Simulation summary

[r2SCAN meta-GGA] (1 0 0)-oriented CuAu-ordered In0.5Ga0.5Sb surface (remark: on the InSb side of (100), C next to In, O to In and Sb, at a higher saddle than the lowest, with the bond at 1.75 Å): E_TS for CO2 dissociation in r2SCAN = 1.81 eV
[an optimally tuned hybrid with spin-orbit coupling] Ba2CdAs2 (Cmc2_1, #36): calculated energy gap = 1.13 eV
[r2SCAN+rVV10] Sr3GeO (Pnma, #62): atomic volume = 25.4 A^3/atom [measured: volume = 25.73 Å³/atom (diffraction)]
[r2SCAN meta-GGA] (1 0 1)-oriented ScMoGe surface (Pnma, #62): surface energy γ = 1.79 J m-2